First-principles data

Q: What does r²SCAN give for scheelite-type AgTcO₄ (#88) (remark: without LO-TO splitting)?
A: The highest phonon wavenumber at q = 0 (without LO–TO splitting) is 895 cm^-1.

Q: What does r2SCAN0 give for scheelite LiYF₄ (remark: without LO-TO splitting)?
A: The highest phonon wavenumber at q = 0 (without LO–TO splitting) is 478 cm^-1.
In experiments on it, the highest zone-centre phonon is 447 cm⁻¹ (Raman).

Q: What does r2SCANh give for Ba3TeO6 (R-3) (remark: without LO-TO splitting)?
A: The highest phonon wavenumber at q = 0 (without LO–TO splitting) is 717 cm^-1.

Q: What does r²SCAN give for calcium ferrite-type MgAl2O4 (Pnma) (remark: without LO-TO splitting)?
A: The highest phonon wavenumber at q = 0 (without LO–TO splitting) is 865 cm^-1.
Measurements on MgAl2O4 (cubic spinel, Fd-3m) find a highest zone-centre phonon of 768 cm⁻¹ (single crystal, confocal Raman).

Task: estimate the r2SCANh result for alumotantite (AlTaO₄) (remark: without LO-TO splitting).
Answer: highest phonon wavenumber at q = 0 (without LO–TO splitting) 883 cm^-1

Q: What does r²SCAN give for monoclinic Gd₅C₂Cl₉ (#14) (remark: without LO-TO splitting)?
A: The highest phonon wavenumber at q = 0 (without LO–TO splitting) is 1195 cm^-1.

Task: estimate the r2SCANh result for Mg4HgS5 (R3m) (remark: without LO-TO splitting).
Answer: highest phonon wavenumber at q = 0 (without LO–TO splitting) 410 cm^-1

Task: estimate the r2SCAN+rVV10 result for AsPO5 (P212121) (remark: without LO-TO splitting).
Answer: highest phonon wavenumber at q = 0 (without LO–TO splitting) 1178 cm^-1